Computed values

Crystal & Symmetry & Case & lab value & Theory & Remark & Result \\
\hline
Mg$_{2}$Pd$_{8}$Zn & P4/mmm & - & - & optPBE-vdW & - & E$_{f}$ -0.39 eV atom⁻¹ \\
Zr$_{4}$TiZn & P4/mmm & (101) face, d$_{slab}$ = 6.0 Å & - & r²SCAN & - & density of electronic states g(E) within roughly 0.2 eV on either side of the Fermi level 1.202 states/eV per atom \\
TaNbWCo$_{9}$ & C2 & substitutional vanadium on the niobium site, 1 in every 4 substituted & - & HSE & doubtful: it includes the strain energy of another functional's geometry & substitution energy 0.27 eV \\
IrNiCu2 & P4mm & (110) surface, 7.4 Å film & - & HSE12s & - & calculated band gap 0.00 eV \\
GdRu$_{2}$B$_{2}$ & Fddd & (010) face, d$_{slab}$ = 8.9 Å & - & GGA-PBEsol & - & mean nearest-neighbour (NN) spacing 2.151 Å; z$_{max}$ − z$_{min}$ of the slab's atomic positions 7.294 Å; minimum interatomic distance 1.976 Å \\
B$_{6}$P$_{5}$Sb & Cm & substitutional sulfur on the phosphorus site (S$_{P}$) (site 4 of 5), 1 in every 10 substituted & - & GGA-PBEsol & - & calculated widest gap in the density of states around E$_{F}$ 0.264 eV; calculated energy gap between occupied and unoccupied states 0.000 eV \\
Sr6CuAg5Zn6 & P-62m & - & - & PET-OMat-S (machine-learned potential) & - & E$_{f}$ -0.21 eV atom⁻¹ \\
K$_{4}$CdCl$_{6}$ & R-3c & neutral potassium vacancy (V$_{K}$) (8-fold site), 44-atom supercell & - & r²SCAN+rVV10 & - & calculated widest gap in the density of states around E$_{F}$ 4.702 eV; calculated energy gap between occupied and unoccupied states 0.000 eV \\
MgCr$_{2}$Te$_{4}$ & Fd-3m & neutral magnesium-on-chromium antisite defect (Mg$_{Cr}$), 28-atom supercell & - & r²SCANh & doubtful: the moment doesn't fit the electron count, so bands are partly filled on this k-mesh & calculated widest gap in the density of states around E$_{F}$ 0.437 eV; calculated energy gap between occupied and unoccupied states 0.000 eV; total spin magnetic moment of the cell 20.5 μ_B; maximum spin magnetic moment on a single atom 3.406 μ_B \\
TaO & Pm-3m & (110) surface, 12.8 Å film & - & HISS & - & work function 3.12 eV \\
Sr$_{3}$As$_{2}$ & P-3m1 & (0001) face, d$_{slab}$ = 13.5 Å & - & GGA-PBEsol & - & specific surface energy 0.43 J m-2 \\
NbFe4Rh & F-43m & Mo substituting for Nb, 1 in 4 & - & PBEsol+DMFT & - & largest long-lived d-shell local moment in the paramagnetic state 1.162 μ_B; largest instantaneous d-shell magnetic moment 2.072 μ_B \\
SrPdAgAs$_{2}$ & P4/nmm & (100) face, d$_{slab}$ = 4.4 Å & - & HSE & - & density of electronic states g(E) within roughly 0.2 eV on either side of the Fermi level 0.318 states/eV per atom \\
SnSi$_{2}$Se$_{6}$ & C2/c & - & - & r²SCAN & - & E$_{f}$ -0.43 eV atom⁻¹ \\
Ta2W2Mo & R-3m & - & - & r²SCAN & - & V/N 16.5 Å3/atom \\
Mg$_{5}$Pt$_{6}$Al & Immm & (001) face, d$_{slab}$ = 6.2 Å & - & GGA-PBEsol & - & work function 4.21 eV \\
K3NbSe2Te2 & Fmm2 & neutral Nb vacancy, 32-atom cell & - & AM05 & - & total spin magnetic moment of the cell 0.999 μ_B; maximum spin magnetic moment on a single atom 0.185 μ_B \\
Mg3Sc4Al & P4/mmm & neutral Sc-on-Al antisite, 32-atom cell, from the pure elements & - & GGA-PBEsol & - & E$_{f}$ 1.40 eV \\
Zr$_{6}$Bi$_{2}$SbO$_{6}$ & Fmmm & - & - & GGA-PBEsol & doubtful: it relaxed to a cell whose proportions differ from the given one's by over 8% & density of electronic states g(E) within roughly 0.4 eV on either side of the Fermi level 0.322 states/eV per atom; mixing energy relative to Zr$_{2}$BiO$_{2}$ and Zr$_{2}$SbO$_{2}$ in the I4/mmm structure 1.269 meV atom⁻¹ \\
ZrCoGe & P4/nmm & (001) face, d$_{slab}$ = 12.8 Å & - & r²SCAN & - & density of electronic states g(E) within roughly 0.2 eV on either side of the Fermi level 0.753 states/eV per atom \\
YTlSeTe & P-6m2 & (11-20) surface, 6.3 Å film & - & mBEEF & doubtful: it includes the strain energy of another functional's geometry & specific surface energy 0.48 J m-2 \\
PdCo$_{7}$Si$_{2}$Ge$_{2}$ & Pm & neutral cobalt vacancy (V$_{Co}$) (site 2 of 7), 24-atom simulation cell, with respect to the elemental phases & - & GGA-PBEsol & - & E$_{f}$ 0.92 eV \\
Ta$_{11}$W & Cmmm & (010) face, d$_{slab}$ = 20.8 Å & - & GGA-PBEsol & - & specific surface energy 2.63 J m-2 \\
SnI$_{2}$ & C2/m & substitutional tellurium on the iodine site (Te$_{I}$) (site 2 of 3), 1 in every 18 substituted & - & rVV10 & doubtful: the moment doesn't fit the electron count, so bands are partly filled on this k-mesh & total spin magnetic moment of the cell 0.750 μ_B; maximum spin magnetic moment on a single atom 0.257 μ_B \\
LaCo$_{2}$ & P6/mmm & (11-20) face, d$_{slab}$ = 7.8 Å & - & r²SCAN & - & density of electronic states g(E) within roughly 0.2 eV on either side of the Fermi level 0.700 states/eV per atom; spin polarization around the Fermi energy -25.72 %; maximum spin magnetic moment on a single atom 1.719 μ_B \\
Li$_{2}$O & P4$_{2}$/mnm & (100) face, d$_{slab}$ = 10.7 Å & bulk Li2O (Fm-3m): band gap 8.0 eV & TASK & doubtful & calculated band gap 2.91 eV \\
La2Cu2Ga & Immm & (100) surface, 6.4 Å film & - & MACE-MPA-0 (machine-learned potential) & - & specific surface energy 0.91 J m-2 \\
SrMg$_{8}$Zn$_{4}$ & C2/m & neutral interstitial magnesium (Mg$_{i}$), 26-atom simulation cell, with respect to the elemental phases & - & r²SCAN & doubtful & E$_{f}$ 1.40 eV \\
FeNiTe & - & substitutional manganese on the iron site (Mn$_{Fe}$) in a sheet, 1 in every 8 substituted & - & HSE & doubtful: the cells may differ in a second way, such as a distortion that only some of them made, so their differences needn't come from the stated change & work function 4.56 eV \\
LiAgAl$_{2}$S$_{4}$ & I-4 & substitutional phosphorus on the sulfur site (P$_{S}$), 1 in every 16 substituted & - & r²SCAN+D3(BJ)-ATM & doubtful: it includes the strain energy of another functional's geometry & substitution energy 2.75 eV \\
ilmenite-type CaSnO$_{3}$ & - & - & volume 13.29 Å³/atom (diffraction) & rigid-ion Morse (force field) & - & V/N 13.4 Å3/atom \\
La4Y3AlO12 & P-1 & - & - & MACE-MPA-0 (machine-learned potential) & - & V/N 14.5 Å3/atom \\